At the PBEsol level, NiWO₄ (P2/c, no. 13) (remark: not the ground state) shows a formation energy of -1.71 eV/atom. Measurements on it find a formation enthalpy of -1128.4 kJ/mol, or -1.9492 eV/atom (298 K).
According to r2SCAN, a neutral Sn vacancy in SnCr2Te4 (I41/amd) (28-atom cell) has a mean outward shift of the defect site's first shell of neighbours of -0.088 Å and a largest shift of a host atom of 0.109 Å.
At the HISS+SOC level, the (101̄0) surface plane of FrSnAs (P6₃mc, no. 186) (thickness t = 7.3 Å) shows a calculated band gap of 0.77 eV.
According to PBEsol, CoGa₂ (Cmcm, no. 63) has a bulk modulus of 146 GPa.
At the LDA level, Mn₂AlB₂ MAB phase (Cmmm, no. 65) shows a density of states within about 0.4 eV of the Fermi level of 0.609 states/eV per atom, a spin polarisation near the Fermi level of 15.29 % and a largest spin moment on one atom of 0.371 μB. Measurements on it find an ordered moment of 0.71 μB (for Mn, at 1.6 K, by neutron diffraction).
At the PBEsol level, a neutral vacant F site in FeVP₂O₈F₂ (P1̄, no. 2) (simulation box of 28 atoms) shows a net spin moment of the cell of 9 μB and a largest spin moment on one atom of 3.983 μB.
At the BEEF-vdW level, a Mn substitutional on Co (site 3 of 3) in Co₅CuAl₆ (Cmmm, no. 65) (10% Mn doping) (remark: doubtful) shows a net spin moment of the cell of 1.849 μB.
At the r2SCAN level, the (10-10) surface of TaMo2N3 (P-31m) (4.3 Å film) shows a mean distance to the nearest neighbour of 2.102 Å, a distance between the film's outermost nuclei of 2.708 Å and a shortest distance between two atoms of 2.087 Å.
According to PBEsol, Sc₂AlP₃ (C222, no. 21) has a hole mass (harmonic mean over directions) of 1.698 m_e.
According to HSE06, a neutral In vacancy in Ti4InGeC2 (P-6m2) (32-atom cell, from the pure elements) (remark: doubtful: it includes the strain energy of another functional's geometry) has a formation energy of 2.61 eV.
According to r2SCAN, a neutral Pt vacancy (site 1 of 3) in Sr2Pt4AlSi3 (P-4m2) (30-atom cell) has a mean outward shift of the defect site's first shell of neighbours of 0.044 Å and a largest shift of a host atom of 0.131 Å.
According to BLYP, YScC₃N₆ (Cm, no. 8) has an energy of mixing from Y2C3N6 and Sc2C3N6 in the C2/m structure of 10.42 meV/atom.